Simulation summary

| formula | space group | case | functional | remark | result | lab value |
|---|---|---|---|---|---|---|
| VWO5 | Pmn21 | at 6 GPa | DFT-PBEsol | doubtful | maximum local spin moment 0.636 μ_B | - |
| As3NbPTa3 | C2 | (001)-plane biaxial strain: +0.8% | DFT-PBE | - | unit cell dimension a 4.901 angstrom; unit cell dimension b 11.75 angstrom; c 4.844 angstrom; volumetric mass density 10.62 g/cm³; mean nearest-neighbour distance 2.590 angstrom; shortest As–neighbor distance in the first coordination shell 2.608 angstrom | - |
| 2H-AsIn | - | (0001)-plane biaxial strain: -3% | DFT-HSE06 | - | calculated bandgap energy 0.00 eV | AsIn (wurtzite, P63mc): band gap 0.44 eV (nanostructure, 300 K, polarized photocurrent spectroscopy) |
| CaLu2S4 | Fd-3m | - | DFT-PBE | - | calculated direct band gap 2.685 eV | - |
| ordered Cd0.5Zn0.5S | P3m1 | - | DFT-r2SCAN | - | average electron effective mass 0.18 m_0 | - |
| Al4Se3S | P3m1 | +3% biaxial strain in the (0001) plane, other dimensions held | HSE06@PBE | - | calculated direct band gap 2.422 eV | - |
| BInN2 | R3m | at 2.5 GPa | HSE06@PBE | - | calculated direct band gap 1.933 eV | - |
| CuFeOTe | P4/nmm | (001)-plane biaxial strain: +1.2% | rev-vdW-DF2 | - | density of states N(E) averaged over approximately EF ± 0.2 eV 0.934 states/eV per atom; spin polarisation in the vicinity of the Fermi level -55.12 %; maximum local spin moment 3.174 μ_B; strain-induced change in total energy 3.124 meV/atom; ⟨σ∥⟩ (tension positive) 2.190 GPa | - |
| HfS2Se2Sn | Pm | (100)-plane biaxial strain: +0.8% | PBE+D3(BJ) | - | calculated bandgap energy 0.00 eV | - |
| HfNTi | Cmmm | +3.6% axial strain in the [001] direction | DFT-PBEsol | - | unit cell dimension a 6.908 angstrom; unit cell dimension b 7.412 angstrom; c 3.232 angstrom; volumetric mass density 9.649 g/cm³; mean nearest-neighbour distance 2.113 angstrom; shortest Ti–neighbor distance in the first coordination shell 2.078 angstrom | - |
| CoFe | Fd-3m | - | MACE-MPA-0 (machine-learned potential) | - | E_f 0.05 eV per atom | - |
| GeHfO8Si2 | Pm | (010) biaxial strain, ε∥ = +3%, ε⊥ = 0 | DFT-PBE | - | average electron effective mass 0.46 m_0 | - |